Computed values

Calculations on PaAs<sub>2</sub> in P4/nmm with r2SCAN+rVV10 yield a volume per atom of 22 Å^3/atom. As measured, it has a volume of 21.33 Å³/atom (diffraction).

With r2SCAN, we obtain for Ta6W5Ir in Immm a magnetic moment per atom of 0.0 μ_B/atom.

Calculations on AlGe<sub>2</sub>Bi in Cc with r2SCAN+rVV10 yield a volume per atom of 27 Å^3/atom.

With Boltzmann equation in the hybrid HSE06, we obtain for YIn(PO<sub>4</sub>)<sub>2</sub> in I-4m2 a HSE06 BTE fraction of phonon thermal conductivity arising from intermode tunneling at 300 K of 5.33 %, a κ<sub>L</sub>,max/κ<sub>L</sub>,min at 300 K (HSE06, BTE) of 1.37, a lowest directional lattice thermal conductivity at 300 K from the Boltzmann transport equation with HSE06 of 5.16 W m⁻¹ K⁻¹, an average fractional linewidth Γ/ω at T = 300 K from the HSE06 phonon BTE of 1.64 % and an orientation-averaged phonon thermal conductivity at 300 K calculated with the HSE06 hybrid functional of 5.8 W m⁻¹ K⁻¹.

With r2SCAN, we obtain for the (001) surface plane of BaSr<sub>2</sub>Au<sub>2</sub> in P2<sub>1</sub>/m a surface energy of 0.5 J/m2.

With HSE06, we obtain for Cu<sub>2</sub>AlSe<sub>3</sub> in Cc a volume per atom of 22 Å^3/atom.

Calculations on Mn<sub>4</sub>Co<sub>3</sub> in R-3 with r2SCAN yield a B<sub>0</sub> of 170 GPa.

With HSE06, we obtain for Ba<sub>2</sub>LuTaO<sub>6</sub> in Fm-3m a volume per atom of 15 Å^3/atom.